Simulation summary

crystal; space group; functional; formation energy from the elements [eV/atom]; lab value
Al2MgN4Si; I-42m, tetragonal; r2SCAN; -1.46; -
BaZnCoF7; P21/c; r2SCAN+U; -2.94; -
Fe4Ni5; I4/mmm, tetragonal; r2SCAN; -0.09; -
Ge2MgNiO6; C2/c, monoclinic; r2SCAN+U; -2.05; -
Ba2O4Ti; I4/mmm, tetragonal; r2SCAN; -3.27; Ba2O4Ti (P21/c): formation enthalpy -2243 kJ/mol, or -3.321 eV per atom
IrNiSi; Pnma, orthorhombic; PBEsol; -0.58; -
Mg5Sn2Sr; Immm, orthorhombic; r2SCAN; -0.30; -
Fe3GaSi2; P6/mmm; r2SCAN; -0.21; -